Computed values

Task: estimate the WC result for trigonal HfTaC (P3m1, #156).
Answer: density of states within about 0.2 eV of the Fermi level 0.944 states/eV per atom and mean Fermi velocity 2.972 10⁵ m/s

Task: estimate the PET-OMat-S (machine-learned potential) result for SnSi11 (P-4m2) (+3% biaxial strain in the (001) plane).
Answer: volume 22 Å³/atom

Q: What does HSE06 give for rhombohedral In₂Ga₂P₃As (R3m, #160)?
A: The theoretical band gap is 1.1 eV.

Task: estimate the optB88-vdW result for rhombohedral SnPb₃Te₄ (R3m, #160) (remark: without LO-TO splitting).
Answer: highest zone-center phonon frequency 76 cm-1
In experiments on Sn0.25Pb0.75Te (alloy, Fm-3m), the highest zone-centre phonon is 35.7 cm⁻¹ (film, 300 K, infrared reflectivity).

Q: What does PBE give for GeS (R3m) (remark: doubtful)?
A: The lattice constant c is 10.03 Å.

Task: estimate the PET-OMat-S (machine-learned potential) result for Ag3Cu3Sn2 (Pm) (-1.6% uniaxial strain along [001]).
Answer: volume 17 Å³/atom

Task: estimate the r²SCAN result for Ta3Sn (Pm-3n).
Answer: formation energy -0.1 eV/atom

Q: What does Stillinger-Weber (force field) give for trigonal HgZnS₂ (P3m1, #156) (under an applied pressure of 8 GPa)?
A: The volume is 20 Å³/atom.

Q: What does MACE-MPA-0 (machine-learned potential) give for rhombohedral Li₂TaNbO₆ (R3̄, #148) (+0.8% (0001) biaxial strain)?
A: The volume is 11 Å³/atom.

Task: estimate the PBE result for rhombohedral Mg₃Zn₂O₅ (R3̄m, #166) (-4.5% (0001) biaxial strain).
Answer: theoretical band gap 2.4 eV

Q: What does LAK give for InGaAsSb (Pmm2) (-3% biaxial strain in the (001) plane)?
A: The volume is 29 Å³/atom.

Q: What does PBEsol give for chalcopyrite NaPN₂ (I4̄2d, #122) (-0.8% (001) biaxial strain)?
A: The mean electron effective mass is 0.81 m_e.

Task: estimate the PBE result for a 2D form of ZrSeTe (uniaxial strain of +1.6% in the sheet plane, transverse to the shortest primitive vector).
Answer: density of states within about 0.2 eV of the Fermi level 0.247 states/eV per atom

Task: estimate the PBEsol result for fluorite-type PtAl2 (Fm-3m) (on the lattice of PtGa2).
Answer: density of states within about 0.2 eV of the Fermi level 0.394 states/eV per atom and mean Fermi velocity 9.927 10⁵ m/s

Q: What does SevenNet-l3i5 (machine-learned potential) give for perovskite SrVO₃ (under an applied pressure of 12 GPa)?
A: The volume is 11 Å³/atom.
Measurements on SrVO3 (Pm-3m) at ambient pressure find a volume of 11.32 Å³/atom (diffraction).

Q: What does PBE+U give for monoclinic BaLaNi₃O₇ (Cm, #8)?
A: The largest spin moment on one atom is 2.050 μB.

Q: What does PBE give for Ga2SiO5 (Pnma) (-3% biaxial strain in the (010) plane, other dimensions held)?
A: The energy relative to the unstrained cell is 21.19 meV/atom and the mean in-plane stress, positive in tension is -9.400 GPa.

Q: What does PBEsol give for tetragonal Ag₂PdBr₄ (P4/mmm, #123)?
A: The lowest optical phonon at the zone centre (negative if imaginary) is -83.34 cm⁻¹.

Task: estimate the PBE result for tetragonal Nd₂Ni₆As₅ (I4/mmm, #139).
Answer: volume 16 Å³/atom

Task: estimate the PBE result for cubic PbS (Fm3̄m, #225) (using the PbSe cell parameters).
Answer: theoretical smallest direct gap 0.779 eV
Measurements on unstrained PbS (rocksalt, Fm-3m) find a smallest direct gap of 0.41 eV (300 K, direct).

Q: What does PBE+D3(BJ) give for gamma-P₃N₅ (-1.2% (001) biaxial strain)?
A: The theoretical smallest direct gap is 3.094 eV.

Q: What does r²SCAN give for NbWV2Si4 (Pmm2)?
A: The theoretical band gap is 0.0 eV.

Task: estimate the revPBE result for orthorhombic Nb₃CN₂ (Immm, #71).
Answer: density of states within about 0.2 eV of the Fermi level 0.431 states/eV per atom

Q: What does r2SCAN+D3(BJ) give for orthorhombic CrO₃ (Ama2, #40) (remark: doubtful)?
A: The theoretical smallest direct gap is 2.067 eV.
When it is measured, the optical gap is 2.0 eV.

Q: What does CHGNet 0.3.0 (machine-learned potential) give for L10 CoPt (P4/mmm) (remark: without LO-TO splitting)?
A: The highest zone-center phonon frequency is 146 cm-1.

Task: estimate the rVV10 result for tetragonal PbTiO₃ (P4mm, #99).
Answer: volume 13 Å³/atom
In the lab, it shows a volume of 12.66 Å³/atom (90 K, diffraction).

Q: What does HSE06@PBE give for Na2YSe2F (Cmmm)?
A: The theoretical smallest direct gap is 2.457 eV.

Q: What does PBE give for tetragonal Nd₂NiO₄ (I4/mmm, #139) (under an applied pressure of 3 GPa) (remark: not the ground state)?
A: The lattice constant a is 3.762 Å, the lattice constant c is 12.39 Å, the density is 7.786 g/cm³, the mean distance to the nearest neighbour is 2.087 Å, the shortest distance from Nd to its first shell of neighbours is 2.275 Å and the longest distance from Nd to its first shell of neighbours is 2.706 Å.
When Nd2NiO4 (K2MgF4 type, I4/mmm) at ambient pressure is measured, a = 3.81, c = 12.31 Å.

Q: What does HSE06@PBE give for a sheet of Ca2SnSe6O (remark: doubtful)?
A: The ionization energy is 6.7 eV.

Task: estimate the BLYP result for CoRhNiAl3 (P4mm) (on the lattice of IrRhNiAl3).
Answer: net magnetic moment 0.1 μB/atom

Task: estimate the PBEsol result for tetragonal CdNiCl₄ (I4̄, #82) (using the CdZnCl₄ cell parameters).
Answer: mean distance to the nearest neighbour 2.262 Å and mean distance from the Ni site to its 4 nearest neighbours 2.219 Å

Task: estimate the SevenNet-0 (machine-learned potential) result for cubic VZn₃ (Pm3̄m, #221) (-1.5% (001) biaxial strain).
Answer: lowest optical phonon at the zone centre (negative if imaginary) 139.1 cm⁻¹